First-principles data

PdSe2 (Pa-3, cubic), (001) facet, 9.3 Å film
functional: PBEsol
workfunction: 4.8 eV
experiment: PdSe2 (puckered pentagonal layered, Pbca): work function 4.88 eV (film, 20 layers, Kelvin probe force microscopy)

KMnO4 (Pnma, orthorhombic), (001) facet, 3.7 Å film
functional: r2SCAN
surface energy: 0.2 J m-2

FeCoNi2 (P-3m1, trigonal), (11-20) facet, 6.2 Å film
functional: r2SCAN
workfunction: 4.2 eV

BaAgCuSb2 (P4/nmm, tetragonal), (100) facet, 7.1 Å film
functional: HSE06
DOS within ~0.2 eV of E_F: 0.363 states/eV per atom

Ti4C2SbP (P-6m2, hexagonal), substitutional Ge on the Sb site (GeSb), 1 in 4
functional: HSE06
DOS within ~0.4 eV of E_F: 0.348 states/eV per atom

Cs3AuGe4 (Pmmn, orthorhombic), (100) facet, 14.2 Å film
functional: PBEsol
surface energy: 0.3 J m-2

CoIn2 (Fddd, orthorhombic), (010) facet, 9.4 Å film
functional: WC
workfunction: 4.0 eV

Ba5Sb4 (Cmce), (001) surface, 13.5 Å film
functional: HSE06
computed lowest direct band-gap energy E_dir: 1.206 eV

Nb2Co2GaBi (I-42d, tetragonal), neutral missing Ga atom (VGa), 24-atom cell, from the pure elements
functional: r²SCAN+rVV10
defect formation enthalpy ΔH_f: 5.4 eV

Pd6SnTe2 (P31m, trigonal), substitutional Se on the Te site (SeTe), 1 in 12
functional: r2SCAN
DOS within ~0.4 eV of E_F: 0.417 states/eV per atom

K2N2F (P-1, triclinic), substitutional Si on the N site (SiN), 1 in 14
functional: r2SCAN
DOS within ~0.4 eV of E_F: 0.370 states/eV per atom

CaMnRuGe2 (I-4m2, tetragonal), (100) facet, 8.0 Å film
functional: HSE06
magnetization M: 0.7 μ_B/atom

RbGeF2Cl (P21/m, monoclinic), (010) facet, 12.0 Å film
functional: optB88-vdW
VBM depth below vacuum: 6.0 eV

WAg (Cmme, orthorhombic), (100) facet, 6.3 Å film
functional: HSE06
remark: doubtful: it includes the strain energy of another functional's geometry
surface energy: 1.9 J m-2

LaY5P6 (C2/m, monoclinic)
functional: BEEF-vdW
remark: doubtful: it includes the strain energy of another functional's geometry
formation enthalpy: -1.6 eV atom⁻¹

Ba3SiS5 (P-43m, cubic)
functional: r2SCAN
cell volume per atom: 31 Å³/atom
experiment: Ba3SiS5 (Pnma): volume 27.44 Å³/atom (diffraction)

WCo2Ni (I4/mmm, tetragonal)
functional: PBEsol
K_0: 296 GPa

Sc4TiMnNi6 (P-3m1, trigonal)
functional: SCAN+rVV10
formation enthalpy: -0.5 eV atom⁻¹

Mn5Si3-type Nb5Si3, substitutional Pt on the Si site (PtSi), 1 in 12
functional: r²SCAN+rVV10
substitutional energy: 0.6 eV

CoPTe (P21/c, monoclinic), (010) facet, 5.8 Å film
functional: HSE06
computed band gap E_g: 0.8 eV

La3SnO3 (C2/m, monoclinic)
functional: r2SCAN
remark: doubtful: the average over energy may be far from the value at the Fermi level itself, and can even change the other way
DOS within ~0.4 eV of E_F: 0.208 states/eV per atom

Pd2In (Pnma, orthorhombic)
functional: optPBE-vdW
DOS within ~0.4 eV of E_F: 0.385 states/eV per atom

Ag4SiGeS6 (Cm, monoclinic)
functional: DD-r²SCANH
computed band gap E_g: 2.1 eV

PtTa2Se6 (C2/m)
functional: optPBE-vdW
remark: doubtful: it includes the strain energy of another functional's geometry
formation enthalpy: -0.7 eV atom⁻¹

MgHfSb (P4/nmm, tetragonal), (001) facet, 14.7 Å film
functional: HSE06
DOS within ~0.2 eV of E_F: 0.237 states/eV per atom

InGa3Se3S, Zn substituting for Ga (next to 1 In, 1 S and 2 Se) in a sheet, 1 in 12
functional: LDA
remark: doubtful: it includes the strain energy of another functional's geometry
substitutional energy: 0.8 eV

VSiSb (P4/nmm, tetragonal)
functional: PBEsol+DMFT
largest long-lived d-shell local moment in the paramagnetic state: 0.125 μ_B
maximum instantaneous local moment of a d shell: 1.834 μ_B

Mo4As3P (Pm), Sb substituting for As (site 1 of 3), 1 in 12
functional: PBEsol
substitutional energy: 1.2 eV

TiCoNi2Si2 (P21/m, monoclinic), neutral missing Ni atom (VNi) (4-fold site), 24-atom cell
functional: HISS
DOS within ~0.4 eV of E_F: 0.362 states/eV per atom

InGaZnO4 (R3m, rhombohedral), substitutional Pb on the In site (PbIn), 1 in 4
functional: PBE0
remark: doubtful: differences from other cells or methods may come from unequal k-meshes, smearings or other settings
computed width of the largest electronic gap close to E_F: 1.411 eV
experiment: undoped InGaZnO4 (R-3m): band gap 3.5 eV (single crystal)

Rb2AuCuTe2 (C2/m), (100) surface, 8.0 Å film
functional: HISS+SOC
computed band gap E_g: 2.3 eV

RbIO3 (Pmn21, orthorhombic)
functional: HISS+SOC
computed band gap E_g: 4.6 eV
experiment: RbIO3 (R3m): optical gap 4.0 eV (at an unstated temperature)